{"compound": "Cs2AgInCl6 double perovskite", "method": "PBEsol", "calculated Eg [eV]": 0.78}
{"compound": "CsRb(010) slab", "space_group": "P21/m", "system": "12.6 Å thick", "method": "PBEsol", "mean NN distance [Å]": 4.971, "film thickness t from the outermost nuclear positions [Å]": 8.471, "minimum interatomic distance [Å]": 4.961}
{"compound": "LiAg", "system": "(110) film, about 11 Å thick, with Mn for the outermost Li", "method": "PBEsol", "WF [eV]": 4.07}
{"compound": "alpha-SnO", "system": "nanosheet, number of layers: 2", "experimental value": "SnO (P4/nmm): ionisation energy = 4.65 eV (film, p-type, measured in air, photoelectron spectroscopy in air)", "method": "rev-vdW-DF2", "VBM depth below vacuum [eV]": 4.77}
{"compound": "clinoenstatite-type MgGeO3", "experimental value": "volume = 10.88 Å³/atom (293 K, diffraction)", "method": "rigid-ion Morse (force field)", "cell volume per atom [Å3/atom]": 11.6}
{"compound": "IrPtGeSi(100) slab", "space_group": "Pmn21", "system": "3.6 Å thick", "method": "optB88-vdW", "DOS within ~0.2 eV of EF [states/eV per atom]": 0.474}
{"compound": "δ′-Ti2N", "system": "neutral nitrogen vacancy, 30-atom supercell, Ti-rich conditions", "method": "PBEsol", "defect formation energy [eV]": 0.53}
{"compound": "Re3MoO12", "space_group": "P4/mmm", "system": "neutral oxygen vacancy (site 4 of 4), 32 atoms per supercell", "method": "r2SCAN+rVV10", "DOS within ~0.4 eV of EF [states/eV per atom]": 0.256}
{"compound": "Pb2SnSeTe2", "space_group": "P-3m1", "system": "(10-10) surface, 11.8 Å film", "method": "LDA", "VBM depth below vacuum [eV]": 4.59}
{"compound": "MoGe2(010) slab", "space_group": "Pnma", "system": "7.0 Å thick", "method": "PBEsol", "remark": "doubtful: it includes the strain energy of another functional's geometry", "γ_surf [J/m^2]": 2.00}
{"compound": "S-phase MgCuAl2(001) slab", "system": "3.5 Å thick", "method": "PBEsol", "WF [eV]": 4.11}
{"compound": "bcc In", "experimental value": "In (I4/mmm): volume = 25.49 Å³/atom (diffraction)", "method": "PBE", "cell volume per atom [Å3/atom]": 27.3}
{"compound": "half-Heusler HfNiPb", "method": "PBEsol", "calculated Eg [eV]": 0.24}
{"compound": "α-quartz SiO2(0001) slab", "space_group": "P3221", "system": "9.2 Å thick", "experimental value": "SiO2 (phase not stated): electron affinity = 0.9 eV", "method": "HSEsol", "EA [eV]": 4.50}
{"compound": "cubic LaH2(110) slab", "system": "7.9 Å thick", "method": "revPBE+D3(BJ)", "γ_surf [J/m^2]": 1.20}
{"compound": "Ba2SrCl6", "space_group": "P-62m", "method": "PBE+D4", "electron effective mass [mₑ]": 0.57}